Simulation summary

crystal & space group & case & functional & result & experimental value \\
\hline
PbSn$_2$Ca & #123 & - & PET-OMat-S (machine-learned potential) & formation enthalpy -0.36 eV per atom & - \\
GeSi$_5$N$_8$ & #6 & - & rev-vdW-DF2 & m$_e$* 0.51 m_0 & - \\
CsCl-type YMg & - & - & PBEsol & average DOS within approximately ±0.2 eV of the Fermi level 1.248 states/eV per atom; average v$_F$ 2.874 10⁵ m/s & - \\
Ge$_4$C & #12 & - & PET-OMat-S (machine-learned potential) & lowest optical-branch frequency at the BZ center (negative for an imaginary mode) 64.18 cm^-1 & - \\
ZrTe$_2$ & - & two-dimensional structure, isotropic in-plane strain of +0.75% & PET-OMAD-S (machine-learned potential) & energy difference ΔE with respect to the unstrained lattice 0.650 meV atom⁻¹; average in-plane stress (tensile positive) 0.327 N/m & - \\
Pb$_2$SnSr & #123 & pressurized to 1.5 GPa & r2SCAN & relative volume change -3.426 % & - \\
SnMg$_2$SiN$_4$ & #40 & - & MACE-MPA-0 (machine-learned potential) & transverse wave speed c$_T$ in a polycrystalline solid 4.171 km s⁻¹; Θ$_D$ (elastic) 593.7 K & - \\
Nb$_2$WV$_2$C$_5$ & #166 & (0001)-plane biaxial strain: -1% & PBEsol & out-of-plane strain normal to (0001) 0.920 % & - \\
TiZrN$_2$ & #123 & - & PBE & average DOS within approximately ±0.2 eV of the Fermi level 0.407 states/eV per atom; average v$_F$ 7.451 10⁵ m/s & - \\
SiO$_2$ & #141 & - & PBEsol & atomic volume 8.6 A^3/atom & SiO2 (P3221): volume = 12.56 Å³/atom (298 K, diffraction) \\
monoclinic ZrO$_2$ & #14 & pressurized to 7.5 GPa & PBEsol & atomic volume 11.1 A^3/atom & ZrO2 (P21/c) at ambient pressure: volume = 11.70 Å³/atom (diffraction) \\
delafossite CuYO$_2$ & #166 & - & PBE & calculated minimum direct band gap 2.719 eV & - \\
AlScSb$_2$ & #156 & - & PET-OMat-S (machine-learned potential) & lowest optical-branch frequency at the BZ center (negative for an imaginary mode) 30.47 cm^-1 & - \\
AlGaBN$_3$ & #156 & pressurized to 10 GPa & PET-MAD-S 1.6 (machine-learned potential) & atomic volume 8.9 A^3/atom & - \\
ZnSiN$_2$ & #160 & (10$\bar{1}$0)-plane biaxial strain: +1.5% & PBEsol & lattice parameter c 15.71 angstrom; ρ 4.726 g cm⁻³; mean nearest-neighbor separation 1.785 angstrom; shortest center-to-vertex distance in the N coordination polyhedron 1.665 angstrom; maximum distance from N to its first-shell neighbors 2.128 angstrom; out-of-plane strain normal to (10$\bar{1}$0) -1.039 % & - \\
BN & - & two-dimensional structure & LDA & lowest optical-branch frequency at the BZ center (negative for an imaginary mode) 819.6 cm^-1 & - \\
In3Al3NSb5 & P3m1 & - & PET-MAD-S 1.6 (machine-learned potential) & formation enthalpy 0.01 eV per atom & - \\
PdSeO$_3$ & - & two-dimensional structure & HSE06@PBE & calculated minimum direct band gap 3.010 eV & - \\
Ba2ZrTiO6 & Amm2 & +3% biaxial strain in the (001) plane & PBEsol & atomic volume 14.5 A^3/atom & - \\
GaInPAs & #6 & (100)-plane biaxial strain: +2.4% & PBEsol & atomic volume 24.4 A^3/atom & - \\
ZnB2ZrO6 & R-3 & on the lattice of CdB2ZrO6 & PBE & hole effective mass m$_h$* harmonically averaged over directions 1.473 m_0 & - \\
Ti3Ni3GeSi2 & P-62m & - & MACE-MPA-0 (machine-learned potential) & lowest optical-branch frequency at the BZ center (negative for an imaginary mode) 117.4 cm^-1 & - \\
Sn$_2$Pb$_3$O$_7$ & #139 & pressurized to 5 GPa & PBEsol & a-axis lattice constant 4.032 angstrom; lattice parameter c 20.60 angstrom; ρ 9.627 g cm⁻³; mean nearest-neighbor separation 2.146 angstrom; shortest center-to-vertex distance in the O coordination polyhedron 2.017 angstrom; maximum distance from O to its first-shell neighbors 2.052 angstrom & - \\
TiPbO$_2$Se & #99 & - & PBEsol & ρ 6.979 g cm⁻³; mean nearest-neighbor separation 2.165 angstrom; a-axis lattice constant 3.817 angstrom; lattice parameter c 5.977 angstrom; mean radius of the first coordination shell around the selenium site 2.385 angstrom & - \\